The (11-20) surface of CoAg (space group P-6m2) (5.4 Å film) was studied in GGA-PBE, where its mean distance to the closest neighbouring atom equals 2.459 angstrom, its film thickness (nucleus to nucleus) equals 4.383 angstrom and its shortest nearest-neighbor distance equals 2.241 angstrom.
Within PET-MAD-S 1.6 (machine-learned potential), Cd8Zn4Se5S3Te4 (space group P1) is found to have an E_f of -0.72 eV/atom.
NbO (space group Pm-3m) was studied in WC, where its computed energy band gap equals 0.00 eV. Measurements on it find a band gap of 0 eV (a metal, no gap).
Within PBE+D4, Mg2ZnSi2(001) surface (space group P2/c) (d_slab = 6.7 Å) (remark: doubtful: it includes the strain energy of another functional's geometry) is found to have a surface energy σ of 0.97 J/m².
Within GGA-PBE, Ga(Si) in ScInSi2O7 (space group C2) (substitution level 1/6) (remark: doubtful: it includes the strain energy of another functional's geometry) is found to have a substitution energy E_sub of 5.18 eV.
Within PET-OMat-S (machine-learned potential), V(Ga) (q = 0) in 3C-GaP (32-atom supercell, Ga-rich conditions) is found to have an E_f of 4.29 eV.
HgIn(11-20) surface (space group R-3m) (d_slab = 7.4 Å) was studied in GGA-PBE, where its mean distance to the closest neighbouring atom equals 3.083 angstrom, its film thickness (nucleus to nucleus) equals 5.762 angstrom and its shortest nearest-neighbor distance equals 3.069 angstrom.
Within GGA-PBE, Pb(In) in InNa3O2 (space group Pmmm) (substitution level 1/4) is found to have an average DOS within approximately ±0.4 eV of the Fermi level of 0.238 states/eV per atom.
Within WC, a (111)-oriented film of YIn3 (t ≈ 10 Å, outermost In atoms replaced with Tl) is found to have an E_vac − EF of 3.68 eV.
Within PBE+D3(BJ), ordered AlAs0.5P0.5 (space group P-4m2) (remark: doubtful: it includes the strain energy of another functional's geometry) is found to have an excess enthalpy over a mechanical mixture of F-43m AlAs and F-43m AlP of 6.978 meV/atom.
Within MS2, V(Sn) (q = 0) in ordered Sn0.5Ge0.5 (space group Pmma) (32-atom supercell, Ge-rich conditions) (remark: doubtful: it includes the strain energy of another functional's geometry) is found to have an E_f of 1.90 eV.
Within r2SCAN+D3(BJ), P(Se) (site 2 of 2) in AlSe (space group P-6m2) (substitution level 1/16) is found to have a cell length a of 3.755 angstrom, a lattice parameter c of 16.10 angstrom, a mean dopant–neighbour distance over the 3 closest atoms of 2.312 angstrom and a relative variation of the volume per atom of -1.153 %.
V(Se) (q = 0) in ZrSSe (space group P-6m2) (supercell of 24 atoms) was studied in PBE+D3(BJ), where its average outward breathing displacement of the defect's nearest neighbours equals 0.228 angstrom and its largest displacement of a host atom equals 0.528 angstrom.
Hf(Ce) in CeCuZnP2 (space group P3m1) (16.7% Hf doping) was studied in GGA-PBE, where its cell length a equals 3.993 angstrom, its lattice parameter c equals 6.605 angstrom, its mean dopant–neighbour distance over the 12 closest atoms equals 3.037 angstrom and its relative variation of the volume per atom equals -2.308 %.
Within r²SCAN, V(N) (q = 0) in Hf2CN (space group R-3m) (32-atom host supercell, chemical potentials taken from the elemental phases) (remark: doubtful: it includes the strain energy of another functional's geometry) is found to have an E_f of 3.79 eV.
The (111) surface of L12 Pd3Fe (space group Pm-3m) (4.5 Å film) was studied in GGA-PBE, where its mean distance to the closest neighbouring atom equals 2.582 angstrom, its film thickness (nucleus to nucleus) equals 2.280 angstrom and its shortest nearest-neighbor distance equals 2.582 angstrom.
Within GGA-PBE, ordered Ba0.25Sr0.75O (space group Pm-3m) is found to have a hole effective mass mh* harmonically averaged over directions of 0.893 m_e, a largest normal-mode wavenumber at the simulation cell's Brillouin-zone center of 296.1 cm⁻¹ and an excess enthalpy over a mechanical mixture of Fm-3m BaO and Fm-3m SrO of 41.88 meV/atom.
Within optB88-vdW, Si substituting for P in Y2PF3 (space group Cmmm) (1 in 4) (remark: doubtful: it includes the strain energy of another functional's geometry) is found to have a substitution energy E_sub of 2.50 eV.
Sb(Bi) (q = 0) in BiSbTe3 (space group R3m) (35-atom host supercell, chemical potentials taken from the elemental phases) was studied in PBE+D3(BJ), where its E_f equals 0.26 eV.
ordered W0.5Mo1.5N(100) surface (space group Imm2) (d_slab = 6.3 Å) was studied in GGA-PBE (remark: doubtful), where its average DOS within approximately ±0.2 eV of the Fermi level equals 0.689 states/eV per atom.
In2Au3Sb5 (space group R3m) was studied in GGA-PBEsol, where its E_f equals 0.12 eV/atom.
Within r²SCAN, Cl(O) in eitelite Na2MgC2O6 (substitution level 1/24) is found to have a cell length a of 5.036 angstrom, a lattice parameter c of 16.80 angstrom, a mean distance between the dopant and the closest atom of 2.423 angstrom and a relative variation of the volume per atom of 6.867 %.
Within PBEsol+D3(BJ), Rb2SnI6 (space group Fm-3m) is found to have a bulk modulus of 24 GPa.
ordered Ba0.5Ca0.5Si2 (space group C2221) was studied in WC (remark: doubtful: it includes the strain energy of another functional's geometry), where its E_f equals -0.45 eV/atom.